First-principles data

| formula | symmetry | system | measured | method | remark | result |
|---|---|---|---|---|---|---|
| CoIn8Sc2 | P4/mmm | - | - | PBEsol+DMFT | - | largest paramagnetic-state d-shell local moment at long times 0.134 μ_B; maximum short-time (τ = 0) d-shell moment 1.372 μ_B; quasi-particle mass in units of the bare band mass 1.108 |
| Cs2IrO6Rb | Fm-3m | - | - | r2SCAN meta-GGA | - | formation enthalpy -1.11 eV per atom |
| C10H10Cl4N2Pt | C2/m | at 1.5 GPa | C10H10Cl4N2Pt (C2/m) at ambient pressure: volume 11.74 Å³/atom (173 K, diffraction) | rVV10 | - | V/N 10.9 A^3/atom |
| titanite-type CaGe2O5 | C2/c | +2.4% biaxial strain in the (100) plane | unstrained CaGe2O5 (phase not stated): density 4.86 g/cm³ | r2SCAN meta-GGA | - | unit cell dimension a 6.550 Å; length of lattice vector b 9.021 Å; cell length c 7.062 Å; ρ 4.634 g/cm³; average nearest-neighbor distance 1.863 Å; shortest center-to-vertex distance in the O coordination polyhedron 1.766 Å |
| CoPtCu5 | Cm | +1% biaxial strain in the (001) plane | - | vdW-DF-cx | - | net magnetization 0.23 μB per atom |
| GeNiPdSr | P-6m2 | on the lattice of SrNiPdSi | - | r2SCAN meta-GGA | - | DOS near EF (about ±0.2 eV) 0.541 states/eV per atom |
| C2P2Ti3V | P-3m1 | +3.6% uniaxial strain along [0001] | - | r2SCAN meta-GGA | - | V/N 12.3 A^3/atom |
| CrNi6Sn | P4/mmm | +1% uniaxial strain along [001] | - | DFT (PBEsol) | - | avg. transverse strain εT -0.348 % |
| Mg2Cd4Se4TeS | Cm | - | - | HSE06 hybrid DFT | - | electron band mass 0.16 m_e |
| SSeTa | R3m | R3m order with 25% unlike pairs | - | r2SCAN+D3(BJ) | - | DOS near EF (about ±0.4 eV) 0.618 states/eV per atom; relative energy taking the R3m atomic ordering with 15% unlike-species pairs as zero -7.908 meV atom⁻¹ |
| Mn2NbS4 | C2/m | - | - | TM | doubtful: it includes the strain energy of another functional's geometry | formation enthalpy -0.81 eV per atom |
| AgFLaSb | P4/nmm | - | - | PBEsol+D3(BJ) | - | DOS near EF (about ±0.2 eV) 0.037 states/eV per atom |
| pyrochlore Lu2O7Pt2 | - | -3.6% biaxial strain in the (111) plane | - | HSE06 hybrid DFT | - | calculated minimum direct band gap 3.633 eV; median optical excitation energy 7.988 eV |
| Heusler Co2GaMn | Fm-3m | - | saturation moment per atom 1.012 μB (L21 full Heusler (Cu2MnAl type), magnetometry) | WC | - | net magnetization 1.02 μB per atom |
| C2N2O6S2 | C2/c | at 4.5 GPa | - | PET-OMat-S+D3(BJ) (machine-learned potential) | without LO-TO splitting | maximum zone-center phonon frequency (no LO-TO splitting) 1710 cm⁻¹ |
| Al5Ni3PtRu | P4mm | - | - | SCAN | - | DOS near EF (about ±0.2 eV) 0.406 states/eV per atom |